Calculated properties

- Fe2Pt5Ni3 in P4/mmm, (110) surface, 7.6 Å film: PET-OMat-S (machine-learned potential) surface energy 2.12 J/m²
- Al$_3$As$_4$In$_4$P$_3$ in Cm, No. 8, germanium-on-aluminum substitution (site 2 of 3), 1 in 9: DFT-PBEsol calculated gap between filled and empty levels 0.000 eV
- AuSiV$_6$ in Pm$\bar{3}$, No. 200, neutral gold on the silicon site, 32-atom cell, from the pure elements: DFT-r2SCAN formation energy 1.18 eV
- Rb2Ag2SeTe in P-6m2, neutral Ag interstitial, 24-atom cell: DFT-r2SCAN largest shift of a host atom 0.613 Å
- (11$\bar{2}$0) ordered Hg$_{0.5}$Zn$_{0.5}$Se$_{0.5}$Te$_{0.5}$ surface in P3m1, No. 156, 4.3 Å film: DFT-HSE06 electron affinity 3.36 eV
- ordered BiSbS$_{1.5}$Se$_{1.5}$ in Pmc2$_1$, No. 26, sheet, 1 layer: rVV10 electron effective mass 0.15 electron masses
- Al$_2$As$_2$GaP in Immm, No. 71: r²SCAN+D4 density of states within about 0.2 eV of the Fermi level 0.378 states/eV per atom
- RhTa$_5$ in P4/mmm, No. 123: DFT-PBEsol density of states within about 0.2 eV of the Fermi level 0.793 states/eV per atom, shear modulus (Hill average) 66.49 GPa, Young's modulus (Hill average) 181.6 GPa, elastic constant C11 290.6 GPa, elastic constant C12 214.2 GPa, elastic constant C13 178.0 GPa
- Co$_2$Fe in I4/mcm, No. 140: DFT-PBEsol volume 11.0 Å³ per atom
- Y2ScCu3 in P4/mmm, (101) surface, 12.7 Å film: HISS (remark: doubtful: it includes the strain energy of another functional's geometry) surface energy 1.48 J/m²
- ordered In$_{0.8}$Ga$_{0.2}$P$_{0.2}$As$_{0.8}$ in Cm, No. 8: DFT-HSE06 calculated smallest direct gap 0.645 eV
- Rh$_3$Sn$_4$, (100) film, about 12 Å thick: WC (remark: doubtful) density of states within about 0.2 eV of the Fermi level 0.480 states/eV per atom
- Fr3FeF6 in Fm-3m, (110) surface, 13.5 Å film: sX-LDA magnetic moment 0.50 μB per atom
- (100) Ba$_2$F$_6$Mg surface in I4/mmm, No. 139, 8.0 Å film: optPBE-vdW (remark: doubtful: it includes the strain energy of another functional's geometry) surface energy 0.65 J/m²
- (11$\bar{2}$0) ordered GaP$_{0.4}$Sb$_{0.6}$ surface in R3m, No. 160, 6.2 Å film: DFT-r2SCAN mean distance to the nearest neighbour 2.468 Å, distance between the film's outermost nuclei 4.938 Å, shortest distance between two atoms 2.319 Å
- AsNbO$_4$ in P2$_1$, No. 4, neutral arsenic vacancy, 24-atom cell: HISS (remark: doubtful) calculated widest gap near the Fermi level 2.512 eV
- (0001) Pd$_2$Sc$_2$Sn surface in R$\bar{3}$m, No. 166, 4.9 Å film: r²SCAN+SOC surface energy 1.32 J/m²
- Mo$_3$V$_2$ in R$\bar{3}$m, No. 166: DFT-r2SCAN density of states within about 0.2 eV of the Fermi level 0.585 states/eV per atom
- (001) monoclinic As$_2$Zn surface, 7.8 Å film: DFT-r2SCAN calculated smallest direct gap 1.038 eV; vs experiment: bulk As2Zn (P21/c): band gap = 0.98 eV (300 K, exciton line in transmission plus binding energy)
- (100) N$_2$TaZr$_3$ surface in Cmcm, No. 63, 11.4 Å film: DFT-HSE06 calculated band gap 0.00 eV
- (010) ordered Hg$_{0.5}$Zn$_{0.5}$S surface in Pna2$_1$, No. 33, 4.0 Å film: EV93 electron affinity 3.33 eV
- CrTi$_5$ in Cmmm, No. 65: MACE-MPA-0 (machine-learned potential) (remark: without LO-TO splitting) highest zone-center phonon 240 cm⁻¹
- (001) CuNiZr$_2$ surface in P2$_1$/m, No. 11, 11.9 Å film: PET-OMat-S (machine-learned potential) surface energy 1.80 J/m²
- AlCu$_{11}$ in P$\bar{6}$2m, No. 189, palladium-on-copper substitution (site 4 of 4), 1 in 33: HISS (remark: doubtful) density of states within about 0.4 eV of the Fermi level 0.192 states/eV per atom